DFT results

Cr2Te4O11 (P21/c) was studied in r2SCAN+U, where its bulk modulus equals 59 GPa. Within r2SCAN+U+rVV10, InCrB$_{2}$O$_{6}$ (R$\bar{3}$) is found to have a bulk modulus of 198 GPa. AlTi$_{4}$C$_{3}$ (P6$_{3}$/mmc) was studied in DFT-LDA, where its bulk modulus equals 193 GPa. Within r2SCAN+U+rVV10, Mn$_{3}$Li$_{4}$Cl$_{10}$ (C2/m) is found to have a bulk modulus of 28 GPa. AuTa$_{8}$ (I4/mmm) was studied in r2SCAN meta-GGA, where its bulk modulus equals 208 GPa. W4Mo3 (I4/mmm) was studied in r2SCAN meta-GGA, where its bulk modulus equals 299 GPa. GaNiLa$_{2}$ (P2$_{1}$/m) was studied in r2SCAN meta-GGA, where its bulk modulus equals 57 GPa. CaLa2S2F4 (I4/mmm) was studied in r2SCAN meta-GGA, where its bulk modulus equals 95 GPa. GaSc$_{3}$O$_{6}$ (R$\bar{3}$) was studied in r2SCAN meta-GGA, where its bulk modulus equals 190 GPa. YFe6Al6 (Immm) was studied in r2SCAN meta-GGA, where its bulk modulus equals 119 GPa. Within r2SCAN meta-GGA, CaAs$_{2}$P (P$\bar{1}$) is found to have a bulk modulus of 48 GPa. Within r2SCAN meta-GGA, B33 PtHf is found to have a bulk modulus of 190 GPa. Cs$_{2}$TeOF$_{4}$ (Cmcm) was studied in r2SCAN+rVV10, where its bulk modulus equals 26 GPa. scheelite-type BiLiF$_{4}$ was studied in r2SCAN+rVV10, where its bulk modulus equals 82 GPa. CrB-type GaSc was studied in DFT (PBEsol), where its bulk modulus equals 83 GPa. Within r2SCAN+rVV10, Rh$_{5}$Te$_{8}$ (P$\bar{3}$m1) is found to have a bulk modulus of 77 GPa. Within r2SCAN meta-GGA, CuCd2GaS4 (I-4) is found to have a bulk modulus of 71 GPa. AlLi$_{3}$GeO$_{5}$ (Pna2$_{1}$) was studied in r2SCAN+rVV10, where its bulk modulus equals 88 GPa. Within DFT (PBEsol), Nb$_{5}$Si$_{3}$B (P6$_{3}$/mcm) is found to have a bulk modulus of 216 GPa. Within r2SCAN meta-GGA, Zn$_{2}$HgMgS$_{4}$ (I$\bar{4}$2m) is found to have a bulk modulus of 68 GPa. Within r2SCAN meta-GGA, Zr$_{3}$ScN$_{4}$ (Pm$\bar{3}$m) is found to have a bulk modulus of 254 GPa. In the lab, RbN3 (I4/mcm) shows a bulk modulus of 18.4 GPa (295 K, in-situ high-pressure X-ray diffraction). alpha-RbN3 (I4/mcm) was studied in r2SCAN meta-GGA, where its bulk modulus equals 21 GPa. Within r2SCAN+rVV10, Al$_{2}$CuIr (P4/mmm) is found to have a bulk modulus of 190 GPa. Within r2SCAN+rVV10, GeAsTe$_{3}$ (P2$_{1}$/m) is found to have a bulk modulus of 34 GPa.